formula; symmetry; system; functional; remark; computed band gap [eV]; measured
wurtzite BP; P63mc; +1% uniaxial strain along [11-20]; evGW@r2SCAN; -; 1.9; unstrained BP (adamantine, F-43m): band gap = 2.0 eV (300 K)
Ba2BiTaO6; R-3; -1% (10-10) biaxial strain; HISS; doubtful: the cells may differ in a second way, such as a distortion that only some of them made, so their differences needn't come from the stated change; 4.0; Ba2BiTaO6 (R-3): band gap = 3.2 eV (film, 40 nm, optical absorption)